| compound | symmetry | system | method | remark | result | lab value |
|---|---|---|---|---|---|---|
| B2 AuZn | #221 | - | DFT-LDA | - | DOS within ~0.2 eV of E$_F$ 0.232 states/eV per atom; ⟨v$_F$⟩ 14.64 10⁵ m/s | - |
| HfNb2CN2 | P-3m1 | - | WC | - | DOS within ~0.2 eV of E$_F$ 0.379 states/eV per atom | - |
| cubic ReO$_3$ | - | under biaxial strain of -1.2% in the (001) plane | GGA-PBE | doubtful | DOS within ~0.2 eV of E$_F$ 0.210 states/eV per atom | - |
| SrPd$_2$Si$_2$ | #139 | - | rSCAN | - | DOS within ~0.2 eV of E$_F$ 0.534 states/eV per atom | - |
| Ag2InAu | P4/mmm | - | GGA-PBE | - | DOS within ~0.2 eV of E$_F$ 0.295 states/eV per atom; ⟨v$_F$⟩ 11.44 10⁵ m/s | - |
| SrPd2As2 | I4/mmm | - | r²SCAN | - | DOS within ~0.2 eV of E$_F$ 0.379 states/eV per atom | - |
| rock salt HfN | #225 | - | GGA-PBEsol | - | DOS within ~0.2 eV of E$_F$ 0.303 states/eV per atom; ⟨v$_F$⟩ 10.95 10⁵ m/s; direction-averaged ω$_p$ 9.312 eV; ρ$_{0λ}$ averaged over transport directions 6.504 10⁻¹⁶ Ω m² | HfN (Fm-3m): plasma energy = 8.09 eV (film, 295 K, Drude-Lorentz fit to published optical spectra) |
| HfNbN$_2$ | #187 | - | GGA-PBEsol | - | DOS within ~0.2 eV of E$_F$ 0.336 states/eV per atom; ⟨v$_F$⟩ 4.710 10⁵ m/s; Hill-averaged shear modulus G$_H$ 175.8 GPa; Young's modulus (Voigt–Reuss–Hill average) 442.4 GPa; stiffness matrix element C11 559.5 GPa; stiffness matrix element C12 189.5 GPa | - |
| WVN | #160 | - | DFT-LDA | - | DOS within ~0.2 eV of E$_F$ 0.614 states/eV per atom; ⟨v$_F$⟩ 3.522 10⁵ m/s | - |
| TaNbGe | #156 | - | GGA-PBE | - | DOS within ~0.2 eV of E$_F$ 0.521 states/eV per atom; ⟨v$_F$⟩ 4.377 10⁵ m/s | - |
| IrRu$_5$ | #187 | - | DFT-LDA | - | DOS within ~0.2 eV of E$_F$ 0.794 states/eV per atom | - |
| AgSn2 | Fm-3m | on the lattice of PtSn2 | PW91 | doubtful | DOS within ~0.2 eV of E$_F$ 0.500 states/eV per atom; ⟨v$_F$⟩ 10.57 10⁵ m/s | - |